Simulation summary

dimorphite (As$_{4}$S$_{3}$) | vdW-DF3-opt2 | theoretical smallest direct band-gap energy E$_{g}$,dir: 1.72 eV
Hg7InS6Cl5 [P-1] | r²SCAN0 | theoretical smallest direct band-gap energy E$_{g}$,dir: 3.48 eV
Cs2ZnSn3Se8 [P212121], on the r2SCAN+rVV10 structure | HSE06 (remark: it relaxed far from the starting structure) | theoretical smallest direct band-gap energy E$_{g}$,dir: 2.02 eV [experimental value: band gap = 2.12 eV (orthorhombic)]
europium cadmium phosphide EuCd$_{2}$P$_{2}$ [#164] | r²SCANh | theoretical smallest direct band-gap energy E$_{g}$,dir: 0.79 eV [experimental value: band gap = 1.23 eV (4 K, infrared transmission edge)]
antifluorite Mg$_{2}$Si, structure from r2SCAN relaxation | HISS | theoretical smallest direct band-gap energy E$_{g}$,dir: 2.90 eV [experimental value: smallest direct gap = 2.17 eV]
Ba$_{4}$B$_{11}$O$_{20}$F [#36] | revPBE+D3 | theoretical smallest direct band-gap energy E$_{g}$,dir: 5.26 eV
CsOH [#36] | LDA | theoretical smallest direct band-gap energy E$_{g}$,dir: 3.74 eV
zinc telluride ZnTe [#216], using the r2SCAN-rVV10 relaxed structure | evGW0 | theoretical smallest direct band-gap energy E$_{g}$,dir: 2.78 eV [experimental value: band gap = 2.26 eV (298 K)]
lithium strontium aluminum nitride LiSrAl$_{3}$N$_{4}$ [#2], structure from r2SCAN relaxation | G0W0@PBE | theoretical smallest direct band-gap energy E$_{g}$,dir: 4.88 eV
TlSe-type TlInTe$_{2}$, using the r2SCAN-rVV10 relaxed structure | GLLB-SC | theoretical smallest direct band-gap energy E$_{g}$,dir: 1.27 eV
Tm2S3 [Ia-3], on the r2SCAN structure | DD-RSH-CAM (remark: 4f levels left out) | theoretical smallest direct band-gap energy E$_{g}$,dir: 3.67 eV
cubic BaZrO3 [Pm-3m], on the r2SCAN structure | HSE06 with spin-orbit coupling | theoretical smallest direct band-gap energy E$_{g}$,dir: 4.90 eV [experimental value: smallest direct gap = 4.89 eV (cubic perovskite, UV-visible transmittance)]
chalcopyrite LiInTe$_{2}$ | vdW-DF-cx | theoretical smallest direct band-gap energy E$_{g}$,dir: 1.43 eV [experimental value: band gap = 1.46 eV (chalcopyrite)]
KBaB$_{5}$O$_{9}$ [#14] | B3LYP | theoretical smallest direct band-gap energy E$_{g}$,dir: 6.87 eV
cristobalite-like BPO$_{4}$, structure from r2SCAN relaxation | DD-r²SCANH | theoretical smallest direct band-gap energy E$_{g}$,dir: 12.36 eV
mercury chloride HgCl$_{2}$ [#62] | PBE0 (remark: it relaxed far from the starting structure) | theoretical smallest direct band-gap energy E$_{g}$,dir: 5.19 eV [experimental value: band gap = 4.4 eV]